Simulation summary

According to HSE12s, a sheet of ZrSe2I2 has a calculated widest gap near the Fermi level of 2.152 eV and a calculated gap between filled and empty levels of 2.152 eV.
According to HSE06, a neutral oxygen monovacancy (site 2 of 3) in tavorite-type HFeSO5 in C2/c, monoclinic (simulation box of 32 atoms) (remark: not the ground state) has a calculated widest gap near the Fermi level of 2.786 eV, a calculated gap between filled and empty levels of 2.786 eV, a net spin moment of the cell of 20 μB and a largest spin moment on one atom of 4.229 μB.
At the HISS level, a substitutional bromine impurity at the phosphorus site in chalcopyrite CdSnP2 (1 of 16 replaced) shows a calculated widest gap near the Fermi level of 1.016 eV and a calculated gap between filled and empty levels of 1.016 eV. When undoped CdSnP2 (chalcopyrite, I-42d) is measured, the band gap is 1.17 eV (direct, lowest interband transition A).
According to HSE06, a neutral Se vacancy (site 4 of 7) in Cd6Zn2SSe7 in P3m1 (48-atom cell) has a calculated widest gap near the Fermi level of 1.768 eV and a calculated gap between filled and empty levels of 1.768 eV.
According to HSE06, Sb substituting for Pt in Tl2PtCl4Br2 in I4/mmm (1 in 4) has a calculated widest gap near the Fermi level of 1.061 eV, a calculated gap between filled and empty levels of 0.701 eV, a net spin moment of the cell of 1 μB and a largest spin moment on one atom of 0.196 μB.
At the DD-r2SCANH level, a substitutional cobalt impurity at the aluminum site in WAlO4 in C2/m, monoclinic (dopant: Co, 12.5%) (remark: doubtful: the cells may differ in a second way, such as a distortion that only some of them made, so their differences needn't come from the stated change) shows a calculated widest gap near the Fermi level of 2.466 eV and a calculated gap between filled and empty levels of 2.466 eV.
According to HSE06, N substituting for O (site 4 of 4) in Cu3Nb2O8 in P-1 (1 in 16) (remark: not the ground state; doubtful) has a calculated widest gap near the Fermi level of 1.544 eV. Measurements on Cu3Nb2O8 (P-1) find a band gap of 2.5 eV (film, 145 nm, 295 K, UV-vis absorption edge).
According to LDA, Y8Zn4Ge4AsN15 in Cm has a calculated widest gap near the Fermi level of 0.920 eV and a calculated gap between filled and empty levels of 0.920 eV.
According to r2SCAN, a substitutional hafnium impurity at the niobium site in GdNbO4 in C2/c, monoclinic (1 of 4 replaced) has a calculated widest gap near the Fermi level of 3.891 eV and a calculated gap between filled and empty levels of 0.000 eV. Experiment gives GdNbO4 (C2/c) an optical gap of 4.93 eV (from a fit that allows for excitons, at an unstated temperature, by diffuse reflectance, on a powder).
At the PBEsol level, InGaSSe in P2/m, monoclinic shows a calculated widest gap near the Fermi level of 1.223 eV and a calculated gap between filled and empty levels of 1.223 eV.
According to HSE06+D3(BJ), a substitutional nickel impurity at the tungsten site in 2H-WSe2 (1 of 18 replaced) has a calculated widest gap near the Fermi level of 0.276 eV, a calculated gap between filled and empty levels of 0.000 eV, a net spin moment of the cell of 4 μB and a largest spin moment on one atom of 1.328 μB. Experimentally, undoped WSe2 (2H, P63/mmc) has a band gap of 1.3 eV (time-resolved ARPES).
According to HSE06, In2GaAl3Sb6 in Pmm2, orthorhombic has a calculated widest gap near the Fermi level of 1.144 eV and a calculated gap between filled and empty levels of 1.144 eV.